Benchmark for C23H11F5O2S2 (P-1)

Volume. Calculations give 10.51 Å³/atom with rVV10. Experiment gives 11.21 Å³/atom (293 K, diffraction).